Computed values

Crystal, Space group, Functional, Result, measured
orthorhombic RhIr₂, "Immm, #71", r2SCAN meta-GGA, bulk resistivity times mean free path along the axis where the product is largest 5.23 ×10⁻¹⁶ Ω m², -
orthorhombic Hf₃CuZn₃, "Imm2, #44", r2SCAN meta-GGA, formation energy from the elements -0.20 eV atom⁻¹, -
monoclinic ordered ScZr₀.₅Ti₀.₅N₂, "P2/m, #10", HSE06 hybrid DFT, computed bandgap energy 0.00 eV, -
monoclinic ScTa₃Mn₈, "Cm, #8", r2SCAN meta-GGA, scandium site moment -0.09 μB, -
rhombohedral La₄Cd₃In, "R-3m, #166", r2SCAN meta-GGA, distance between the nearest lanthanum and cadmium atoms 3.38 angstrom; distance between the nearest lanthanum and indium atoms 3.42 angstrom, -
tetragonal MgPd₄Zn₂Ge, "P4/mmm, #123", r2SCAN meta-GGA, average Bader charge of Mg 1.61 e; average Bader charge of Pd -0.69 e; average Bader charge of Zn 0.41 e; average Bader charge of Ge 0.33 e, -
tetragonal In₄GaBi, "P4/mmm, #123", r2SCAN meta-GGA, occupation n_5s per In atom 1.3; centroid of the occupied In 5s PDOS (E_F = 0) -4.50 eV; occupation n_5p per In atom 1.7; centroid of the occupied In 5p PDOS (E_F = 0) -3.73 eV; occupation n_4s per Ga atom 1.4; centroid of the occupied Ga 4s PDOS (E_F = 0) -5.00 eV, -
triclinic C₁₀H₂₂MgN₄O₁₆P₄, "P-1, #2", r2SCAN+rVV10, volume per atom 9.0 Å³ per atom, "volume = 9.42 Å³/atom (294 K, diffraction)"